We ran r²SCAN on TiWMo2Si8 (P4/mmm) and found that its electronic density of states near the Fermi level (within about 0.4 eV) is 0.211 states/eV per atom.

When monoclinic ordered Rb0.5K0.5SbF4 (C2, monoclinic) is calculated with HSE06+BSE, the binding energy of the first direct exciton is 1.719 eV, the energy of the first bright exciton is 4.060 eV and the refractive index n at 589 nm with electron-hole interaction is 1.690.

We ran r²SCAN on Ti2VAu (P4/mmm) and found that its cell volume per atom is 15.8 A^3/atom.

We ran HISS on orthorhombic CaZr2SeO8 (Cmmm, orthorhombic) (remark: without LO-TO splitting) and found that its highest-frequency Γ mode without LO–TO splitting is 856 cm⁻¹.

When VAg4 (C2/m) is calculated with PBEsol, the polycrystalline P-wave velocity is 4.265 km s⁻¹, the polycrystalline shear wave velocity is 2.121 km s⁻¹ and the Debye characteristic temperature from elastic data is 279.6 K.

We ran PBEsol on CsRbTl2Hg2S4 (P2) (+0.5% biaxial strain in the (001) plane) (remark: without LO-TO splitting) and found that its highest-frequency Γ mode without LO–TO splitting is 352 cm⁻¹.

We ran PET-MAD-S 1.6 (machine-learned potential) on orthorhombic Ga2BP3 (Imm2, orthorhombic) and found that its isotropic shear modulus μ (Hill approximation) is 71.73 GPa, its Young's modulus (Voigt–Reuss–Hill average) is 173.6 GPa, its Poisson's ratio (Voigt–Reuss–Hill average) is 0.210, its Vickers hardness H_V from an empirical formula is 10.83 GPa, its polycrystalline P-wave velocity is 7.020 km s⁻¹ and its polycrystalline shear wave velocity is 4.254 km s⁻¹.

When monoclinic Al2B2N2SbAs (Cm, monoclinic) (at the lattice parameters of Ga2B2N2SbAs) is calculated with HISS (remark: doubtful), the calculated energy band gap is 0.35 eV.

We ran r²SCAN on hexagonal Zr4N2AsSb (P-6m2, hexagonal) and found that its D_calc is 7.348 g/cc, its nearest-neighbor distance averaged over all atoms is 2.454 Å, its unit-cell edge length a is 3.470 Å, its lattice parameter c is 12.78 Å and its mean Zr-site bond distance (CN = 3) is 2.324 Å.

We ran HSE12s+SOC on rhombohedral BaPdZn2 (R-3m, rhombohedral) ((0001) biaxial strain, ε_∥ = +3.6%, ε_⊥ = 0) and found that its calculated energy band gap is 0.00 eV.

When WRuCu2 (I-4m2) is calculated with PET-OMat-S (machine-learned potential), the isotropic shear modulus μ (Hill approximation) is 71.18 GPa, the Young's modulus (Voigt–Reuss–Hill average) is 193.6 GPa, the c11 is 266.9 GPa, the c12 is 225.8 GPa, the c13 is 183.4 GPa and the c33 is 358.4 GPa.

We ran RS-DDH on ScAlTa2O8 (P2/m) and found that its calculated direct band gap is 4.328 eV.

We ran PBEsol on tetragonal CsIn2NbTe4 (I-42m, tetragonal) and found that its CBM effective mass is 0.71 mₑ.

We ran PET-MAD-S 1.6 (machine-learned potential) on CdTe (P42/mnm) and found that its Tr(κ_L)/3 at 300 K is 2.043 W m⁻¹ K⁻¹, its lattice contribution to the thermal conductivity normal to the c axis at 300 K is 1.777 W m⁻¹ K⁻¹, its lattice thermal conductivity κ_L along c at 300 K is 2.574 W m⁻¹ K⁻¹ and its direction-averaged lattice contribution to the thermal conductivity at 300 K with every element isotopically pure is 2.062 W m⁻¹ K⁻¹. Experiment gives CdTe (F-43m) a thermal conductivity of 7.5 W/(m K) (300 K) and a thermal conductivity of 6.28 W/(m K).

When orthorhombic La2B3C (Imm2, orthorhombic) is calculated with PET-OMAD-S (machine-learned potential), the bulk modulus is 146 GPa.

When Ti2TaMo3 (Cmmm) (+2% uniaxial strain along [100]) is calculated with LDA, the calculated energy band gap is 0.00 eV.